Simulation summary

Formula	Space group	Case	Method	Theoretical direct band gap [eV]	experiment
Sn2Pb3S5	C2/m	-	HSE	0.461	-
GeBi2Te4	R-3m	two-dimensional (2D) nanosheet, layer number N = 1	LDA	1.056	bulk GeBi2Te4 (R-3m): band gap 0.18 eV
SnZnSb2	I-42d	-	HSE	0.312	band gap 0.4 eV
SnHfS4(100) surface	P21	slab thickness = 6.2 Å	HSE06@PBE	2.452	-
TiSiO4(010) surface	Cmmm	slab thickness = 12.5 Å	GGA-PBE	1.106	-
rhombohedral Bi2Se3	-	two-dimensional (2D) nanosheet, layer number N = 1	PBE0@PBE	2.358	Bi2Se3 (tetradymite-type, 6 quintuple layers, R-3m): optical gap 0.5 eV (few layers, film, 6 layers, optical absorption)
Zn3S2Se(010) surface	Cc	slab thickness = 17.2 Å	HSE06@PBE	3.379	-
InCu3O2	R-3m	(0001) surface, 13.1 Å film	PBE+D3(BJ)	0.426	-
GaInSeTe	R3m	two-dimensional (2D) nanosheet, layer number N = 1	HSE06@PBE	2.411	-
SiC	P-6m2	two-dimensional (2D) nanosheet, layer number N = 1	LDA	2.585	bulk SiC (cubic, F-43m): smallest direct gap 6.0 eV (300 K)
ordered Sc0.75Al0.25N	C2/m	-	optB88-vdW	1.378	-
Li2Ag2Cl3Br	R3m	(11-20) surface, 5.7 Å film	revPBE+D3(BJ)	2.922	-
AlAgSSe(010) surface	Cc	slab thickness = 8.3 Å	HSE03	2.670	-
ilmenite SnMgO3(0001) surface	-	slab thickness = 18.8 Å	GGA-PBEsol	2.943	-
SnZrSr2O6	P4/mbm	-	GGA-PBE	2.758	-
MgZnO2	P4/mmm	(110) surface, 4.2 Å film	HSE03	3.898	MgZnO2 (alloy, P63mc): band gap 4.5 eV (film)
alumotantite (TaAlO4)	-	(010) surface plane, slab thickness = 5.6 Å	PBE0@PBE	7.070	-
SnRbCsF6(11-20) surface	P3m1	slab thickness = 6.2 Å	HSE	7.562	-
rutile HfO2	P42/mnm	(001) surface, 4.8 Å film	GGA-PBE	2.481	bulk HfO2 (monoclinic, P21/c): smallest direct gap 5.61 eV (powder, 300 K, diffuse reflectance)
CdI2-type MgCl2	-	two-dimensional (2D) nanosheet, layer count 4	HSE06@PBE	7.042	bulk MgCl2 (R-3m): band gap 9.2 eV
BN	P-6m2	sheet, 2 layers	HSE06@PBE	5.931	BN (hexagonal (h-BN), P63/mmc): smallest direct gap 6.45 eV (film, doped, 300 K, photocurrent excitation spectroscopy)
BiSbSTe2	R3m	sheet, 3 layers	HSE	0.188	-
Cd2ZnSeTe2	Imm2	(010) surface, 6.5 Å film	PBE0@PBE	2.675	-
AgAlO2	Pna21	(010) surface, 10.3 Å film	LAK	1.498	-